DFT results

tetragonal ordered Hf0.2Ti0.8N [#87] | r2SCAN | cell parameter a 6.806 Å | lattice parameter c 4.315 Å | mass density 7.311 g/cm3 | mean nearest-neighbour distance 2.109 Å | shortest Ti–X distance (X in the first shell) 2.097 Å | longest center-to-vertex distance in the Ti coordination polyhedron 2.183 Å
rhombohedral Mg4O7Zn3 [#166], (0001) in-plane biaxial strain of +1.2% | r2SCAN | cell parameter a 3.029 Å | lattice parameter c 51.00 Å | mass density 4.984 g/cm3 | mean nearest-neighbour distance 2.124 Å | shortest Mg–X distance (X in the first shell) 2.109 Å | longest center-to-vertex distance in the Mg coordination polyhedron 2.125 Å
Ba2TiSnO6 [P4/mmm], -1.2% uniaxial strain along [001] | r2SCAN | cell parameter a 5.762 Å | lattice parameter c 4.030 Å | mass density 6.669 g/cm3 | mean nearest-neighbour distance 2.171 Å | shortest Ti–X distance (X in the first shell) 1.986 Å | longest center-to-vertex distance in the Ti coordination polyhedron 2.015 Å
monoclinic Ge2SiSn3 [#8] | r2SCAN | cell parameter a 14.23 Å | cell length b 4.291 Å | lattice parameter c 6.097 Å | mass density 5.210 g/cm3 | mean nearest-neighbour distance 2.537 Å | conventional unit-cell parameter β 115.0 deg
cubic C6Fe21Mo2 [#225] | PBE | cell parameter a 10.46 Å; vs observed: a = 10.63 Å (Cr23C6 type, approximate composition)
tetragonal Al4CuRh [#123], at 9 GPa | PBEsol | cell parameter a 4.119 Å | lattice parameter c 5.390 Å | mass density 4.983 g/cm3 | mean nearest-neighbour distance 2.458 Å | shortest Al–X distance (X in the first shell) 2.456 Å | longest center-to-vertex distance in the Al coordination polyhedron 2.912 Å
monoclinic HfNb3Si4 [#6], [100] axis strained uniaxially by +1.2% | PBE | cell parameter a 5.161 Å | cell length b 3.752 Å | lattice parameter c 6.617 Å | mass density 7.382 g/cm3 | mean nearest-neighbour distance 2.537 Å | shortest Hf–X distance (X in the first shell) 2.667 Å
trigonal CrSb2Ti [#164] | PBEsol | cell parameter a 4.045 Å | lattice parameter c 5.717 Å | mass density 7.039 g/cm3 | mean nearest-neighbour distance 2.711 Å
monoclinic ordered Ge0.8125Si0.1875 [#8], [010] axis strained uniaxially by -0.5% | PBE | cell parameter a 26.46 Å | cell length b 4.021 Å | lattice parameter c 6.991 Å | mass density 4.609 g/cm3 | mean nearest-neighbour distance 2.457 Å | shortest Si–X distance (X in the first shell) 2.432 Å
alpha-tungsten disilicide | PBE | cell parameter a 3.229 Å | lattice parameter c 7.868 Å | mass density 9.714 g/cm3 | mean nearest-neighbour distance 2.613 Å; vs observed: a = 3.22, c = 7.87 Å (body-centered tetragonal, X-ray diffraction), density = 9.8 g/cm³
orthorhombic Pb3SSe2 [#71] | PBEsol | cell parameter a 4.259 Å | cell length b 6.034 Å | lattice parameter c 12.79 Å | mass density 8.204 g/cm3 | mean nearest-neighbour distance 2.987 Å
cubic AuLi2Sn [#216] | PBEsol | cell parameter a 6.451 Å | mass density 8.153 g/cm3 | mean nearest-neighbour distance 2.793 Å | shortest Au–X distance (X in the first shell) 2.793 Å | longest center-to-vertex distance in the Au coordination polyhedron 2.793 Å; vs observed: a = 6.438 Å (diffraction)
trigonal Mo3ReS6Se2 [#156] | PBE+D3(BJ) | cell parameter a 3.161 Å | lattice parameter c 24.48 Å | mass density 6.462 g/cm3 | mean nearest-neighbour distance 2.419 Å
hexagonal chromium disilicide | PBE | cell parameter a 4.405 Å | lattice parameter c 6.361 Å | mass density 5.042 g/cm3 | mean nearest-neighbour distance 2.471 Å | shortest Cr–X distance (X in the first shell) 2.473 Å | longest center-to-vertex distance in the Cr coordination polyhedron 2.547 Å; vs observed: a = 4.42 Å (γ hP9), density = 4980 kg/m³ (hexagonal)
monoclinic AsPS6V2 [#8] | PBE+D3(BJ) | cell parameter a 5.977 Å | cell length b 10.65 Å | lattice parameter c 6.452 Å | mass density 3.433 g/cm3 | mean nearest-neighbour distance 2.233 Å | conventional unit-cell parameter β 109.6 deg
orthorhombic tridymite (silica) [#20] | PBE | cell parameter a 5.045 Å | cell length b 8.924 Å | lattice parameter c 8.379 Å | mass density 2.116 g/cm3 | mean nearest-neighbour distance 1.620 Å | shortest Si–X distance (X in the first shell) 1.616 Å; vs observed: a = 5.034, b = 8.755, c = 8.212 Å (diffraction, on the paper's own axes), density = 2.26 g/cm³ (α-tridymite, natural mineral)